Simulation summary

Mg2GaSbO6 in R3, #146
functional: HSE06 hybrid DFT
calculated least direct gap: 5.34 eV
density: 5.31 g/cm³
energy above competing phases: -1 meV/atom

Sr-Sn-Bi compound SrSn2Bi in R-3m, #166, (20-25) surface plane
functional: r²SCAN+rVV10
surface energy: 0.56 J/m2

lanthanum rhodium palladium silicide (LaRhPdSi2) in I-4m2, #119
functional: r2SCAN meta-GGA
density: 7.53 g/cm³
energy above competing phases: 52 meV/atom
cohesive energy: 5.55 eV/atom
states at Fermi level: 0.72 per eV per atom

palladium aluminum fluoride (PdAl3F12) in P-1, #2
functional: r2SCAN meta-GGA
shear modulus: 52 GPa
Young's modulus: 116 GPa

cesium magnesium cadmium fluoride (Cs2MgCdF6) in Fm-3m, #225
functional: r2SCAN meta-GGA
volume: 16.1 Å³/atom

MgSiB3 in P-3m1, #164
functional: HSE06 hybrid DFT
calculated band gap: 2.12 eV

zirconium nickel hydride (ZrNiH3) in Cmcm, #63, (021) surface plane
functional: PET-MAD, on structures that it relaxed and DFT didn't
remark: on (021), nearest to Ni
barrier to splitting adsorbed H2 by a learned potential, which relaxed the structures: 0.18 eV
transition-state energy for splitting H2 by a learned potential, which relaxed the structures: -0.04 eV
energy of H2's fragments side by side by a learned potential, which relaxed the structures: -0.13 eV

Hf2TiN in P63/mmc
functional: r2SCAN meta-GGA
volume: 16.1 Å³/atom

TaNiAs in Pnma, (110) surface, no spin
functional: r2SCAN meta-GGA
surface energy: 1.55 J/m2

manganese(II) oxide in I-4m2, #119
functional: r²SCAN+U
volume: 13.2 Å³/atom
lab value: MnO (Fm-3m): volume = 10.97 Å³/atom (diffraction)

FeTiO3 in P-1
functional: r²SCAN+U
magnetic moment: 0.00 μB/atom

Hg3Sc2S6 in R-3
functional: r²SCAN+rVV10
bulk modulus: 51 GPa

CsTb7Ni4Cu12Si14Sb2 in P4/mmm, #123
functional: r2SCAN meta-GGA
elongation of the equilibrium shape: 1
flatness of the equilibrium shape: 4.82
share of the equilibrium shape on its main form of face: 71 %
mean surface energy of the equilibrium shape: 0.63 J/m²
formation energy of a 5 nm particle: -0.525 eV per atom
sphericity of the equilibrium shape: 0.63

strontium ruthenium germanide (SrRuGe3) in I4mm, #107
functional: r2SCAN meta-GGA
magnetic moment: 0.00 μB/atom

Ti2SiN in P6_3/mmc, #194, (10-10) surface plane
functional: the study of adsorption in HSE06+D4 (starting from r²SCAN's structures)
adsorption energy of H by HSE06+D4: -0.17 eV
adsorption energy of OH by HSE06+D4: -1.23 eV
adsorption energy of H less that of OH by HSE06+D4: 1.06 eV

barium oxide (Ba4O3) in Cmcm, #63
functional: r2SCAN meta-GGA
remark: the magnetic order is undecided
largest atomic moment: 0.09 μB
magnetisation: 0.07 T
size of the spin polarisation at Fermi level: 14 %